{"compound": "Cd2AsI", "space_group": "#166", "method": "PET-MAD-S 1.6 (machine-learned potential)", "compression modulus [GPa]": 44}
{"compound": "B2NAs", "space_group": "#187", "method": "rev-vdW-DF2", "mean atomic volume [Å³ per atom]": 13.4}
{"compound": "lead titanium tin oxide (Pb2TiSnO6)", "space_group": "#123", "method": "DFT (PBEsol)", "E_f [eV/atom]": -1.92}
{"compound": "demicheleite-(Br) (BiSBr)", "method": "DFT-LDA", "calculated band gap [eV]": 1.80, "expt.": "band gap = 1.95 eV (experimental value quoted from Springer Materials)"}
{"compound": "scandium niobium nickel oxide (ScNb2Ni2O9)", "space_group": "#36", "method": "DFT (r2SCAN)", "calculated E_CBM − E_VBM over the mesh k-points only (may exceed the true E_g, taken as 0 if below 0.1 eV) [eV]": 0.00}
{"compound": "B1 NbC", "system": "+1.5% biaxial strain in the (001) plane", "method": "DFT (PBE)", "calculated band gap [eV]": 0.00, "expt.": "unstrained NbC (Fm-3m): band gap = 0 eV (a metal, no gap)"}
{"compound": "rubidium lead tin fluoride (Rb2PbSnF6)", "space_group": "#123", "method": "DFT (PBEsol)", "hole conductivity effective mass (directional harmonic mean) [m_e]": 0.263}
{"compound": "indium gallium nitride (In2GaN3)", "space_group": "#8", "system": "-1.5% biaxial strain in the (010) plane", "method": "PET-MAD-S 1.6 (machine-learned potential)", "strain energy [meV/atom]": 5.263, "mean in-plane stress (negative in compression) [GPa]": -4.037}
{"compound": "titanium sulfide (TiS2)", "space_group": "#164", "system": "+2.4% biaxial strain in the (0001) plane", "method": "PBE+D3(BJ)", "strain energy [meV/atom]": 9.657, "mean in-plane stress (negative in compression) [GPa]": 3.752}
{"compound": "B2 TiZn", "space_group": "Pm-3m", "method": "DFT (PBEsol)", "theoretical density [g cm⁻³]": 6.303, "average distance from each atom to its closest neighbor [Å]": 2.686, "lattice constant a [Å]": 3.101, "avg. NN distance at the Ti site (8 neighbors) [Å]": 2.686, "expt.": "a = 3.146 Å (B2 (CsCl type))"}
{"compound": "PtS", "space_group": "P42/mmc", "system": "+1.5% biaxial strain in the (001) plane, other dimensions held", "method": "DFT (PBEsol)", "remark": "without LO-TO splitting", "maximum zone-center phonon frequency (no LO-TO splitting) [cm⁻¹]": 458}
{"compound": "TiFeO3", "space_group": "R3c", "method": "DFT-LDA", "remark": "not the ground state", "theoretical density [g cm⁻³]": 5.140, "average distance from each atom to its closest neighbor [Å]": 1.908, "lattice constant a [Å]": 4.981, "unit-cell parameter c [Å]": 13.69, "avg. NN distance at the Fe site (6 neighbors) [Å]": 2.042, "expt.": "density = 4.9 g/cm³ (wangdaodeite (LiNbO3 type)), a = 5.124, c = 13.747 Å (LiNbO3-type, hexagonal setting, synchrotron powder XRD)"}